Task: estimate the PET-OMAD-S (machine-learned potential) result for Ca3NBi (space group No. 221) (fixed Sr3NBi cell) (remark: without LO-TO splitting).
Answer: ω_max(Γ) 257 cm-1

Q: What does r2SCAN give for SiGa (space group P63mc) (remark: doubtful)?
A: The unit-cell parameter c is 7.098 Å.

Q: What does AM05 give for MnNbSn2 (space group No. 4)?
A: The computed band-gap energy is 0.00 eV.

Q: What does PBE+D3(BJ) give for Sn4S7Se (space group Cm) (+1% uniaxial strain along [001]) (remark: doubtful)?
A: The reciprocal of the direction-averaged inverse hole effective mass is 0.819 m0.

Q: What does GW (G0W0 from PBE) give for CdCl2 (space group R-3m) (+1.5% biaxial strain in the (0001) plane)?
A: The computed min. direct gap is 5.411 eV.
Experiment gives unstrained CdCl2 (R-3m) a band gap of 6.4 eV (single crystal, near-normal-incidence reflectance).

Task: estimate the r2SCAN result for thallium pyrovanadate (space group No. 164).
Answer: heat of formation -1.87 eV/atom

Q: What does PBE give for LuScTa2Se8 (space group Cm) (-1.5% biaxial strain in the (010) plane)?
A: The maximum first-shell bond length around selenium is 2.849 Å and the strain perpendicular to the (010) plane is 0.951 %.

Q: What does PBE give for WMoGe2Si2 (space group No. 38) (+2% (001) biaxial strain) (remark: doubtful)?
A: The electronic DOS in a window of about ±0.2 eV centered on the Fermi energy is 0.144 states/eV per atom.

Q: What does PBE give for LaYTa2O8 (space group P2) (+2.4% biaxial strain in the (001) plane) (remark: doubtful: the k-points may have missed a band edge, or a crossing of bands)?
A: The electron band mass is 1.94 m0.

Q: What does rev-vdW-DF2 give for MoReS3Se (space group No. 156) (remark: doubtful: it includes the strain energy of another functional's geometry)?
A: The heat of formation is -0.68 eV/atom.

Task: estimate the LAK result for WMo3S8 (space group No. 187).
Answer: computed band-gap energy 0.94 eV

Q: What does PBE give for Fe5Ni3Pt2 (space group R-3m)?
A: The total magnetic moment per atom is 1.76 μ_B/atom.

Task: estimate the MACE-MPA-0 (machine-learned potential) result for Li2In2SiGe3O12 (space group P1).
Answer: heat of formation -2.06 eV/atom

Q: What does PBEsol give for delafossite CuTaN2 (space group R-3m)?
A: The reciprocal of the direction-averaged inverse hole effective mass is 0.314 m0.

Task: estimate the PBE result for BeZnO2 (space group No. 156) (-0.75% (0001) biaxial strain).
Answer: static k value 9.9

Task: estimate the PBE result for Sr2Ti2O3Se3 (space group No. 65) (at 4.5 GPa) (remark: doubtful: the gap is so narrow that the bands may be crossed or inverted).
Answer: computed min. direct gap 0.114 eV

Task: estimate the PET-OMat-S (machine-learned potential) result for CoGe (space group P63/mmc).
Answer: incompressibility 154 GPa

Task: estimate the rev-vdW-DF2 result for SnZnTe2 (space group No. 187).
Answer: ρ_calc 4.937 g/cc, average nearest-neighbor distance 2.766 Å, a-axis length 4.292 Å, unit-cell parameter c 18.52 Å and average of the 3 shortest interatomic distances from the Te site 2.766 Å

Task: estimate the LDA result for TiGa (space group No. 123) (fixed MnGa cell).
Answer: electronic DOS in a window of about ±0.2 eV centered on the Fermi energy 0.563 states/eV per atom and avg. Fermi velocity v_F 4.950 10⁵ m/s

Q: What does PBE+D3(BJ) give for a 2D sheet of lead(II) iodide (biaxially strained in plane by +1%)?
A: The CBM depth below vacuum is 3.88 eV.

Task: estimate the r2SCAN result for SrCuMnAs2 (space group No. 119).
Answer: total magnetic moment per atom 0.80 μ_B/atom

Task: estimate the PBE result for Cu2InGaO4 (space group P-3m1).
Answer: frequency of the lowest Γ-point optical mode (negative values denote imaginary frequencies) 47.35 cm-1

Task: estimate the PBEsol result for a 2D sheet of YInS2Cl2.
Answer: computed min. direct gap 2.927 eV

Q: What does spline MEAM (force field) give for ω-titanium (at 12 GPa)?
A: The cell volume per atom is 16.0 A^3/atom.
In the lab, Ti (P63/mmc) at ambient pressure shows a volume of 17.64 Å³/atom (diffraction).